DFT results

## beta-MoZnO4
HSE06 results
theoretical band gap: 3.74 eV
experimental value: optical gap = 3.17 eV (at an unstated temperature, by optical absorption, on a powder of microcrystals)

## ordered Hf0.5Ti1.5Al (P-3m1)
LDA results
theoretical band gap: 0.00 eV

## AgCuHf (I4mm), on the lattice of HfAuAg
HSE12s results
theoretical band gap: 0.00 eV

## Sr2ZnSbAs (Cmc21)
r2SCAN+D4 results
theoretical band gap: 0.45 eV

## Ti2Fe3P2 (R3m)
HSE06 results
theoretical band gap: 1.87 eV

## ordered Mg0.5Cd0.5Se (P-4m2), -3.6% biaxial strain in the (001) plane, other dimensions held
r2SCAN+SOC results
theoretical band gap: 2.13 eV

## Ga2BN2P (Imm2)
DD-r2SCANH results
theoretical band gap: 2.38 eV

## Ga2Ag3Ca (Cmmm), +1% biaxial strain in the (001) plane
HSE06 results
theoretical band gap: 0.00 eV

## Rb2InBiBr6 (R3)
CAM-B3LYP results
theoretical band gap: 5.10 eV

## TiZrHfTe6 (P3m1)
LDA (VWN) results
theoretical band gap: 0.00 eV

## Cd2HgSe3 (Cc)
HSE06 results
theoretical band gap: 0.92 eV

## CuNi (Pmma), on the lattice of PtCu
r2SCAN results
theoretical band gap: 0.00 eV